Simulation summary

chalcopyrite CdSnP2 (space group I-42d) | DFT-HSE06 | average volume per atom: 25.5 Å^3/atom
rhombohedral BiScS₃ (space group R3c, #161) | r²SCAN+rVV10 | average volume per atom: 23.7 Å^3/atom
hexagonal Ca₂RuGa₃ (space group P6₃/mmc, #194) | DFT-r2SCAN | average volume per atom: 19.2 Å^3/atom
rhombohedral Mg₂Fe₃Al (space group R3̄m, #166) | DFT-r2SCAN | average volume per atom: 15.1 Å^3/atom
SrMgN (space group Cmcm) | DFT-r2SCAN | average volume per atom: 22.6 Å^3/atom
orthorhombic KTbZnTe₃ (space group Cmcm, #63) | r²SCAN+rVV10 | average volume per atom: 32.4 Å^3/atom
monoclinic Ca₂NdTaO₆ (space group Pc, #7) | DFT-HSE06 | average volume per atom: 13.4 Å^3/atom
rhombohedral CdGaSbTe (space group R3m, #160) | r²SCAN+rVV10 | average volume per atom: 31.3 Å^3/atom
monoclinic AsTeS₃ (space group P2₁/m, #11) | DFT (LDA) | average volume per atom: 21.5 Å^3/atom
orthorhombic YRhIn₂ (space group Cmcm, #63), spin-unpolarized | r²SCAN+rVV10 | average volume per atom: 21.4 Å^3/atom
trigonal K₃NaFe₂O₈ (space group P3̄m1, #164) | r²SCAN+U+rVV10 | average volume per atom: 15.0 Å^3/atom
monoclinic EuB₂S₄ (space group P2₁/c, #14) | DFT-r2SCAN | average volume per atom: 18.5 Å^3/atom; vs lab value: volume = 18.42 Å³/atom (diffraction)
hexagonal BaAs (space group P6̄2m, #189) | DFT-r2SCAN | average volume per atom: 36.4 Å^3/atom
orthorhombic Y₂AlS (space group Cmcm, #63) | DFT-r2SCAN | average volume per atom: 23.1 Å^3/atom
SrCdTl (space group C2/m) | DFT-r2SCAN | average volume per atom: 29.8 Å^3/atom
Hg4ZnTe5 (space group R3m) | r²SCAN+rVV10 | average volume per atom: 33.4 Å^3/atom